Computed values

copper yttrium gallium selenide Cu2YGaSe4 [I-42m] | N12 (remark: without LO-TO splitting) | top optical phonon: 242 cm-1
famatinite (Cu3SbS4), +0.8% (100) biaxial strain | r²SCAN (remark: without LO-TO splitting) | top optical phonon: 314 cm-1; vs measured: Cu3SbS4 (I-42m): highest zone-centre phonon 344 cm⁻¹ (film, Raman)
lithium thallium chloride LiTlCl2 [Cmcm] | HSE | computed smallest direct gap: 4.677 eV | hole mass (harmonic mean over directions): 1.045 m_e | shear modulus (Hill average): 7.68 GPa | Young's modulus (Hill average): 20.54 GPa | Poisson's ratio (Hill average): 0.338 | longitudinal speed of sound in a polycrystal: 2.658 km/s
Ir3Na3Se5S [Cm] | PET-OMAD-S (machine-learned potential) | shear modulus (Hill average): 29.43 GPa | Young's modulus (Hill average): 75.94 GPa | highest zone-centre vibration of the computed cell: 305.4 cm⁻¹ | energy of mixing from NaIrS2 and NaIrSe2 in the R-3m structure: 5.316 meV/atom | Poisson's ratio (Hill average): 0.290 | longitudinal speed of sound in a polycrystal: 3.631 km/s
calcium aluminum oxide Ca3AlO [Pm-3m], ε_[110] = -1%, uniaxial | HSE (remark: doubtful: the k-mesh, or the interpolation on it, may be too coarse) | energy relative to the unstrained cell: 0.789 meV/atom | uniaxial stress, positive in tension: -1.111 GPa
MgTe [R-3m], -2% uniaxial strain along [11-20] | r2SCAN+D3(BJ) (remark: without LO-TO splitting) | top optical phonon: 266 cm-1
Sr2Ba2AsSbCl2 [P2/m] | MACE-MPA-0 (machine-learned potential) | volume: 37 Å³/atom
ThSe2Cl2 [C2/m], -3% (001) biaxial strain | HSE06+D3(BJ) | volume: 27 Å³/atom
Mg4PtCu [I422] | GGA-PBEsol | shear modulus (Hill average): 29.68 GPa | Young's modulus (Hill average): 78.26 GPa | elastic constant C11: 95.66 GPa | elastic constant C12: 75.20 GPa | elastic constant C13: 41.52 GPa | elastic constant C33: 139.4 GPa
lanthanum lutetium copper oxide LaLuCu2O4 [P-3m1] | GGA-PBEsol | lowest optical phonon at the zone centre (negative if imaginary): 24.31 cm⁻¹
MoRuGe [P-6m2] | RPA@r2SCAN | energy of formation: -0.2 eV/atom
Ca3MgCuAg [I4/mmm] | AM05 | density of states within about 0.4 eV of the Fermi level: 0.728 states/eV per atom
LiZrRhSn intermetallic [F-43m] | GGA-PBEsol | volume: 16 Å³/atom
FrHO [Cmc21] | r²SCAN | computed smallest direct gap: 3.722 eV
Zr2CuAl intermetallic [Pmmm] | RPA@r2SCAN | energy of formation: -0.2 eV/atom
Pt2Na2P2S7O [Cm] | GGA-PBEsol | mean electronic relative permittivity: 5.312 | long-wavelength refractive index (mean over directions): 2.305
Ca4NiPt3Ga2 intermetallic [Cm] | PET-OMat-S (machine-learned potential) | shear modulus (Hill average): 33.12 GPa | Young's modulus (Hill average): 86.60 GPa | highest zone-centre vibration of the computed cell: 229.2 cm⁻¹ | energy of mixing from Ca2Ni2Ga and Ca2Pt2Ga in the Immm structure: -8.176 meV/atom | Poisson's ratio (Hill average): 0.307 | longitudinal speed of sound in a polycrystal: 4.010 km/s
sodium lithium tantalum sulfide Na2LiTaS4 [P-42m] | rSCAN | mean electron mass: 1.75 m_e
AlGa3N2Sb2 [Cmm2] | r2SCAN-L | volume: 19 Å³/atom
gallium aluminum phosphide GaAl2P3 [I-4m2], at 2 GPa | DFT-LDA | volume: 20 Å³/atom
molybdenum niobium nitride MoNb4N5 [P-6m2] | mBEEF | volume: 11 Å³/atom
AgCu4 [I4/m] | r²SCAN | density of states within about 0.2 eV of the Fermi level: 0.281 states/eV per atom
TiRuNiAl intermetallic [F-43m] | r²SCAN | volume: 13 Å³/atom
BaSrAlGa3O8 [P3] | r²SCAN | volume: 14 Å³/atom
Cs2H2FCl3 [Fmm2], ε_[100] = +1.2%, uniaxial | DFT-LDA | computed smallest direct gap: 4.767 eV
In4GaP2As3 [I-4m2] | PET-MAD-S 1.6 (machine-learned potential) | shear modulus (Hill average): 31.09 GPa | Young's modulus (Hill average): 79.75 GPa | elastic constant C11: 106.6 GPa | elastic constant C12: 27.39 GPa | elastic constant C13: 47.66 GPa | elastic constant C33: 92.51 GPa
nickel indium germanide Ni4InGe3 [Im-3m] | r²SCAN | volume: 13 Å³/atom
magnesium mercury zinc sulfide Mg2HgZn2S5 [R3m] | GGA-PBEsol | lowest optical phonon at the zone centre (negative if imaginary): 24.66 cm⁻¹
V9Ti2Re [Cmmm] | HSE | density of states within about 0.4 eV of the Fermi level: 1.002 states/eV per atom
ordered Sn0.375Si0.125Ge0.5 [Amm2], +1% (100) biaxial strain | GGA-PBEsol | density of states within about 0.2 eV of the Fermi level: 0.092 states/eV per atom | energy relative to the unstrained cell: 1.815 meV/atom | mean in-plane stress, positive in tension: 1.081 GPa
MgCdSe2 [P4/mmm] | GGA-PBEsol (remark: without LO-TO splitting) | top optical phonon: 181 cm-1
Nb2Li2Se3O [P3m1] | GGA-PBEsol | mean electron mass: 0.56 m_e